Calculated properties

Compound, Space group, Case, Method, Remark, Result, experimental value
orthorhombic ordered Mg₀.₇₅Zn₀.₂₅O, Cmmm, "aluminum at the magnesium position (site 1 of 2), site fraction 1/18", PBEsol, -, unit-cell edge length a 5.991 Å; cell parameter along the b axis 8.487 Å; unit cell dimension c 3.001 Å; ⟨d⟩ from the doped site to its 6 NNs 1.982 Å; per-atom volume change ΔV/V0 0.987 %, -
orthorhombic ordered Sn₀.₅Si₀.₂₅Ge₀.₂₅O₂, Immm, -, HSE06, -, calculated bandgap energy 2.9 eV, -
orthorhombic FeB₄, Pnnm, -, LDA, -, atomic volume 7 Å³/atom, volume 7.28 Å³/atom (diffraction)
AgIn, P3m1, "(11-20) surface, 4.9 Å film", PBE, -, average distance from each atom to its closest neighbor 2.849 Å; film thickness (nucleus to nucleus) 3.473 Å; minimum atomic pair distance r_min 2.742 Å, -
hexagonal ordered Ta₀.₅Nb₀.₅N, P-6m2, -, PET-OMAD-S (machine-learned potential), without LO-TO splitting, highest Γ-point phonon frequency 598 cm^-1, -
Cd₂SnO₄, -, "(010)-oriented film, slab thickness of about 10 Å", HSE06@PBE, -, ionisation energy 7.1 eV, -
monoclinic ordered In₀.₅Ga₀.₅Se₀.₅Te₀.₅, Cm, "2D sheet, 1 ML", PBE+D3(BJ), -, cleavage energy 0.3 J/m2, -
kesterite Ag₂ZnSiSe₄, -, -, HSE06@PBE, -, calculated bandgap energy 1.7 eV, -
ScAl3N4, Pm-3m, "neutral Al-on-Sc antisite, 32-atom cell", r²SCAN, -, calculated max. energy gap near EF 2.989 eV; calculated gap between the highest occupied and lowest unoccupied levels 2.989 eV, -
orthorhombic CoPd, Pmmm, "(110)-oriented surface, d_slab = 6.4 Å", PET-OMat-S (machine-learned potential), -, specific surface energy 1.5 J/m2, -
trigonal ordered Mg₀.₅Cd₀.₅S₀.₅Te₀.₅, P3m1, "gallium at the magnesium position, (0001) biaxial strain ε∥ = +1% (ordered-cell indexing), 1 of 9 sublattice sites", PBE, -, unit-cell edge length a 4.427 Å; unit cell dimension c 7.101 Å; ⟨d⟩ from the doped site to its 4 NNs 2.584 Å; per-atom volume change ΔV/V0 0.077 %, -
trigonal GaBNSb, P3m1, -, PET-MAD-S 1.6 (machine-learned potential), -, ΔHf 0.0 eV atom⁻¹, -
monoclinic Ir₂PtPdSi₄, Pm, "neutral platinum-on-palladium antisite, 32-atom supercell, elemental reference states", PET-MAD-S 1.6 (machine-learned potential), -, formation energy -0.4 eV, -
hexagonal Ni₃Ge₂, P-6m2, "(11-20)-oriented surface, d_slab = 5.8 Å", PBEsol, -, average distance from each atom to its closest neighbor 2.355 Å; film thickness (nucleus to nucleus) 4.194 Å; minimum atomic pair distance r_min 2.280 Å, -
thortveitite (Sc₂Si₂O₇), -, "(110)-oriented surface, d_slab = 5.1 Å", PBEsol, -, ionisation energy 7.0 eV, -
fcc Ti, -, "(110)-oriented surface, d_slab = 17.2 Å", MEAM (force field), -, specific surface energy 2.3 J/m2, "Ti (phase not stated): mean surface energy 1.7 J/m² (high temperature, printed temperature unit doubtful)"
α-cristobalite-like CO₂, -, -, PBE+D3, -, ΔHf -1.0 eV atom⁻¹, -
orthorhombic ordered Si₀.₅Sn₀.₅, Imm2, "neutral silicon-on-tin antisite (site 2 of 3), 30 atoms per supercell", vdW-DF-C09, -, calculated gap between the highest occupied and lowest unoccupied levels 0.155 eV, -
β-Ge₃N₄, -, "(0001)-oriented surface, d_slab = 4.7 Å", HSE06+D3(BJ), -, ionisation energy 6.8 eV, -
rhombohedral ordered In₀.₅Al₀.₅As₀.₅Sb₀.₅, R3m, "(11-20)-oriented surface, d_slab = 6.5 Å", PBEsol, -, ionisation energy 4.9 eV, -
wolframite-type ScTaO₄, -, "(001)-oriented surface, d_slab = 10.3 Å", SevenNet-0+D3(BJ) (machine-learned potential), -, specific surface energy 1.5 J/m2, -
trigonal ScIrAs, P31m, "neutral iridium interstitial, 27-atom supercell, elemental reference states", PBEsol, -, formation energy 3.4 eV, -
orthorhombic SrLuCuS₃, Cmcm, "neutral copper-site vacancy, 36-atom supercell, elemental reference states", PET-OMat-S+D3(BJ) (machine-learned potential), -, formation energy 0.4 eV, -
monoclinic ordered Mg₀.₁₂₅Cd₀.₁₂₅Zn₀.₇₅O, Cm, -, LAK, doubtful: it includes the strain energy of another functional's geometry, ΔHf -1.9 eV atom⁻¹, -